DFT results

[DFT (PBE)] ordered TiGe0.5Si1.5 (space group C222): unit-cell parameter a = 4.870 Å, unit-cell parameter b = 8.642 Å, c = 8.375 Å, density = 4.760 g/cc, mean distance to the closest neighbouring atom = 2.569 Å, shortest Ge nearest-neighbour distance = 2.575 Å
[DFT-LDA] PtNiF6 (space group R-3), (0001)-plane biaxial strain: -1.5%: unit-cell parameter a = 4.696 Å, c = 13.65 Å, density = 7.026 g/cc, mean distance to the closest neighbouring atom = 1.926 Å, shortest Ni nearest-neighbour distance = 1.924 Å, largest Ni–ligand distance in the first coordination shell = 1.924 Å [experimental value: unstrained PtNiF6 (LiSbF6 type, R-3): a = 4.94, c = 13.69 Å (powder), density = 6.35 g/cm³ (powder)]
[DFT (PBEsol)] In3Sc4YN8 (space group Pm), (001)-plane biaxial strain: +1%: unit-cell parameter a = 5.687 Å, unit-cell parameter b = 3.290 Å, c = 10.67 Å, density = 6.120 g/cc, mean distance to the closest neighbouring atom = 2.267 Å, shortest In nearest-neighbour distance = 2.290 Å
[DFT (PBEsol)] Mn6MgInC2 (space group Fm-3m), spins ferromagnetic: unit-cell parameter a = 7.697 Å, density = 7.178 g/cc, mean distance to the closest neighbouring atom = 2.084 Å
[DFT (PBEsol)] SiGe5N8 (space group Pm), +1.5% uniaxial strain along [001]: unit-cell parameter a = 7.962 Å, unit-cell parameter b = 3.049 Å, c = 8.108 Å, density = 4.926 g/cc, mean distance to the closest neighbouring atom = 1.810 Å, shortest Ge nearest-neighbour distance = 1.823 Å
[DFT (PBE)] Zr2YNaO6 (space group Amm2): unit-cell parameter a = 8.283 Å, unit-cell parameter b = 5.741 Å, c = 5.999 Å, density = 4.544 g/cc, mean distance to the closest neighbouring atom = 2.091 Å, shortest Na nearest-neighbour distance = 2.411 Å
[DFT (PBEsol)] Ni6PtCo3Fe2 (space group Pm), (010)-plane biaxial strain: +1%: unit-cell parameter a = 5.039 Å, unit-cell parameter b = 3.469 Å, c = 7.964 Å, density = 10.48 g/cc, mean distance to the closest neighbouring atom = 2.462 Å, shortest Co nearest-neighbour distance = 2.455 Å
[PBE+U] PbCd2V2O8 (space group R-3m): unit-cell parameter a = 5.804 Å, c = 18.46 Å
[r2SCAN meta-GGA] ordered Hf0.25Ti0.75O2 (space group P2): unit-cell parameter a = 4.640 Å, unit-cell parameter b = 5.566 Å, c = 4.981 Å, density = 5.810 g/cc, mean distance to the closest neighbouring atom = 1.901 Å, β (conventional cell) = 90.86 °
[DFT (PBEsol)] simple cubic Sn: unit-cell parameter a = 3.027 Å, density = 7.111 g/cc, mean distance to the closest neighbouring atom = 3.027 Å, shortest Sn nearest-neighbour distance = 3.027 Å, largest Sn–ligand distance in the first coordination shell = 3.027 Å [experimental value: Sn (body-centred tetragonal, I41/amd): density = 7.28 g/cm³]
[DFT (PBEsol)] MnCo6Pt (space group P4/mmm): unit-cell parameter a = 3.536 Å, c = 7.058 Å, density = 11.36 g/cc, mean distance to the closest neighbouring atom = 2.460 Å, shortest Co nearest-neighbour distance = 2.446 Å, largest Co–ligand distance in the first coordination shell = 2.551 Å
[PBE+D3(BJ)] BiCuH4 (space group Cmmm), pressure: 1 GPa: unit-cell parameter a = 6.189 Å, unit-cell parameter b = 6.827 Å, c = 3.056 Å, density = 7.114 g/cc, mean distance to the closest neighbouring atom = 1.765 Å, shortest H nearest-neighbour distance = 1.615 Å
[DFT (PBE)] Ni2Ta4B (space group Fd-3m): unit-cell parameter a = 11.78 Å
[DFT (PBE)] Ni5SrP3 (space group Cmcm): unit-cell parameter a = 3.611 Å, unit-cell parameter b = 11.75 Å, c = 11.58 Å
[DFT (PBEsol)] ordered Sn0.5Si0.5O2 (space group P21): unit-cell parameter a = 5.256 Å, unit-cell parameter b = 8.854 Å, c = 5.290 Å, density = 3.246 g/cc, mean distance to the closest neighbouring atom = 1.677 Å, β (conventional cell) = 118.8 °
[DFT (PBEsol)] Ag5Ge2 (space group R-3m), (10-10)-plane biaxial strain: +0.5%: unit-cell parameter a = 4.444 Å, c = 21.81 Å, density = 9.089 g/cc, mean distance to the closest neighbouring atom = 2.662 Å, shortest Ag nearest-neighbour distance = 2.628 Å, largest Ag–ligand distance in the first coordination shell = 3.452 Å
[DFT (PBE)] Fe4HoP2 (space group P42/mnm): unit-cell parameter a = 7.006 Å, c = 3.600 Å
[DFT (PBEsol)] Si4CGe3 (space group Amm2), under uniaxial strain of -0.8% in the [010] direction: unit-cell parameter a = 3.714 Å, unit-cell parameter b = 7.413 Å, c = 10.57 Å, density = 3.906 g/cc, mean distance to the closest neighbouring atom = 2.161 Å, shortest Si nearest-neighbour distance = 1.982 Å
[DFT (PBE)] C49 TiSi2 (space group Cmcm): unit-cell parameter a = 3.546 Å, unit-cell parameter b = 13.56 Å, c = 3.579 Å, density = 4.014 g/cc, mean distance to the closest neighbouring atom = 2.504 Å [experimental value: density = 3.9 g/cm³ (C49); TiSi2 (Cmcm): a = 3.55, b = 13.49, c = 3.55 Å (film, X-ray diffraction, on the paper's own axes)]
[PBE+U] Ni2KCs2F9 (space group P63/mmc): unit-cell parameter a = 6.161 Å, c = 15.17 Å
[r2SCAN meta-GGA] InNi2Ag3 (space group P-6m2), (0001)-plane biaxial strain: -1%: unit-cell parameter a = 2.871 Å, c = 13.11 Å, density = 9.866 g/cc, mean distance to the closest neighbouring atom = 2.689 Å, shortest In nearest-neighbour distance = 2.634 Å, largest In–ligand distance in the first coordination shell = 2.871 Å
[DFT (PBEsol)] LaRbS2 (space group R-3m): unit-cell parameter a = 4.266 Å, c = 22.63 Å, density = 4.029 g/cc, mean distance to the closest neighbouring atom = 3.001 Å, shortest Rb nearest-neighbour distance = 3.350 Å, largest Rb–ligand distance in the first coordination shell = 3.350 Å [experimental value: a = 4.292, c = 22.89 Å (α-NaFeO2 type, X-ray diffraction)]
[DFT (PBEsol)] MoRuCN (space group P-6m2), pressure: 6 GPa: unit-cell parameter a = 2.849 Å, c = 11.05 Å, density = 9.541 g/cc, mean distance to the closest neighbouring atom = 2.122 Å, shortest N nearest-neighbour distance = 2.109 Å, largest N–ligand distance in the first coordination shell = 2.196 Å
[DFT (PBE)] AlAgPt2Mo12 (space group P2/m), (010)-plane biaxial strain: -3%: unit-cell parameter a = 6.865 Å, unit-cell parameter b = 5.117 Å, c = 6.873 Å, density = 11.53 g/cc, mean distance to the closest neighbouring atom = 2.513 Å, shortest Al nearest-neighbour distance = 2.681 Å